Task: estimate the r2SCAN result for Sc4CuS2 [R-3m, rhombohedral].
Answer: E_form -1.2 eV atom⁻¹

Task: estimate the r2SCAN result for Hf2Ta2Al3 [P6/mmm].
Answer: E_form -0.4 eV atom⁻¹

Task: estimate the r2SCAN+D4 result for LuAP (LuAP).
Answer: E_form -3.7 eV atom⁻¹

Task: estimate the r2SCAN result for SmGa2 [P6/mmm, hexagonal].
Answer: E_form -0.8 eV atom⁻¹
Experiment gives SmGa2 (P6/mmm) a formation enthalpy of -221.1 kJ/mol (high-temperature direct synthesis calorimetry).